First-principles data

When trigonal Li₃LaAs₂ (P-3m1) is calculated with r2SCAN+rVV10, the volume per atom is 19.1 Å^3/atom.
When orthorhombic ZnBeSi₂O₆ (C222) is calculated with DFT (r2SCAN), the volume per atom is 10.4 Å^3/atom.
When Cs₂SnI₆ double perovskite is calculated with DFT (r2SCAN), the volume per atom is 46.1 Å^3/atom. In the lab, it shows a volume of 43.67 Å³/atom (293 K, diffraction).
When monoclinic HfTiSeS₅ (Pm) is calculated with r2SCAN+rVV10, the volume per atom is 20.1 Å^3/atom.
We ran DFT (r2SCAN) on tetragonal BaNiS₂ (P4/nmm) and found that its volume per atom is 22.4 Å^3/atom. When BaNiS2 (P4/nmm) is measured, the volume is 21.82 Å³/atom (diffraction).
When tetragonal Ti₃ZnAl (I4mm) is calculated with DFT (r2SCAN), the volume per atom is 16.2 Å^3/atom.
We ran DFT (r2SCAN) on tetragonal TiAs₂ (I4/mcm) and found that its volume per atom is 17.1 Å^3/atom.
We ran DFT (r2SCAN) on trigonal Tl₃V₅O₁₄ (P31m) and found that its volume per atom is 15.8 Å^3/atom. Experiment gives it a volume of 15.29 Å³/atom (296 K, diffraction).
When ferruccite (NaBF₄) (Cmcm) is calculated with DFT (r2SCAN), the volume per atom is 11.6 Å^3/atom. In experiments on it, the volume is 12.11 Å³/atom (diffraction).
We ran DFT (r2SCAN) on monoclinic Lu₃ScTe₆ (C2/m) and found that its volume per atom is 32.3 Å^3/atom.
When orthorhombic Cs₃SbOSe₃ (Cmc2₁) is calculated with r2SCAN+rVV10, the volume per atom is 35.7 Å^3/atom.
We ran r2SCAN+rVV10 on tetragonal AuI₂Cl (P4₁2₁2) (NM calculation) and found that its volume per atom is 32.3 Å^3/atom.